FeK<sub>3</sub>O<sub>3</sub> [C2/m] | r²SCAN+rVV10 | mean atomic volume 17.4 Å^3/atom; vs observed: volume 18.04 Å³/atom (diffraction)
La2Ni2O5 [Pbam] | DFT (r2SCAN) | max. atomic moment 1.40 Bohr magnetons | saturation magnetization 0.00 T | ferromagnetic stabilization energy relative to the lowest competing magnetic order -133 meV per magnetic atom
Ir<sub>2</sub>BaB<sub>2</sub> [Fddd] | DFT-PBE | rigidity modulus 67 GPa | Young's modulus of elasticity 176 GPa
Be<sub>2</sub>FeP<sub>2</sub>O<sub>8</sub> [P-4] | r²SCAN+U (remark: the magnetic order is undecided) | max. atomic moment 3.46 Bohr magnetons | saturation magnetization 0.32 T | ferromagnetic stabilization energy relative to the lowest competing magnetic order 0.0 meV per magnetic atom
ThCuPO [P4/nmm] | DFT (r2SCAN) | mean atomic volume 15.7 Å^3/atom
AlBaGe [I4<sub>1</sub>md] | DFT (r2SCAN) | mean atomic volume 28.2 Å^3/atom
Pt<sub>3</sub>Rb<sub>2</sub>O<sub>8</sub> [C2/m] | r²SCAN+rVV10 (remark: the magnetic order is undecided) | total magnetic moment per atom 0.00 μ_B/atom
MnF<sub>3</sub> [R-3] | PBE+U | mean atomic volume 14.4 Å^3/atom; vs observed: MnF3 (C2/c): volume 12.55 Å³/atom (diffraction)
Mn<sub>3</sub>TiSb<sub>4</sub> [P6<sub>3</sub>/mmc] | DFT (r2SCAN) | total magnetic moment per atom 1.42 μ_B/atom
double perovskite WZnCa<sub>2</sub>O<sub>6</sub> | hybrid DFT (HSE06) | calculated smallest direct band-gap energy E<sub>g</sub>,dir 4.70 eV
Ga<sub>5</sub>Co<sub>2</sub>Mn [P4<sub>2</sub>/mmc] | DFT (r2SCAN) | mean atomic volume 15.3 Å^3/atom
PrKSiS<sub>4</sub> [P2<sub>1</sub>] | HSEsol (remark: 4f levels left out) | calculated energy gap 3.52 eV
BiYCl<sub>6</sub> [P2<sub>1</sub>/m] | r²SCAN+rVV10 | total magnetic moment per atom 0.00 μ_B/atom
HgSrSiTe<sub>4</sub> [C2] | DFT (r2SCAN) | formation energy from the elements -0.66 eV atom⁻¹
PdAgK<sub>2</sub>F<sub>5</sub> [P4/mmm] | hybrid DFT (HSE06) | calculated smallest direct band-gap energy E<sub>g</sub>,dir 1.99 eV
NdThOs3Si3 [Pmmn] | DFT (r2SCAN) | formation energy from the elements -0.64 eV atom⁻¹
Cu<sub>4</sub>Pt<sub>5</sub>Ni [P4<sub>2</sub>] | DFT-PBE | max. atomic moment 0.59 Bohr magnetons | saturation magnetization 0.09 T | magnitude of the spin polarisation P at the Fermi energy 34 % | ferromagnetic stabilization energy relative to the lowest competing magnetic order 8 meV per magnetic atom
LaBiB<sub>2</sub>O<sub>6</sub> [P2<sub>1</sub>/m] | DFT-PBE | formation energy from the elements -2.44 eV atom⁻¹
Zn<sub>2</sub>CoTi<sub>3</sub>Zr<sub>3</sub> [P-62m] | DFT-PBE | formation energy from the elements -0.20 eV atom⁻¹
AgAsF<sub>7</sub> [P2<sub>1</sub>/m] | DFT (r2SCAN) | total magnetic moment per atom 0.00 μ_B/atom
Rb4Mn3Cl4F8 [I4/mmm] | r²SCAN+rVV10 | calculated smallest direct band-gap energy E<sub>g</sub>,dir 2.39 eV
Ni<sub>2</sub>Li<sub>5</sub>F<sub>12</sub> [R3] | r²SCAN+U | formation energy from the elements -2.50 eV atom⁻¹
WCs<sub>2</sub>Cl<sub>6</sub> [I4/mmm] | r²SCAN+rVV10 | total magnetic moment per atom 0.00 μ_B/atom
VLi<sub>3</sub>O<sub>4</sub> [I-42m] | G0W0@r²SCAN (without spin-orbit coupling, for such light atoms) | calculated spin-orbit-corrected G0W0 minimum direct gap 7.00 eV | calculated direct QP gap minus fundamental QP gap (G_0W_0, SOC included) 0.09 eV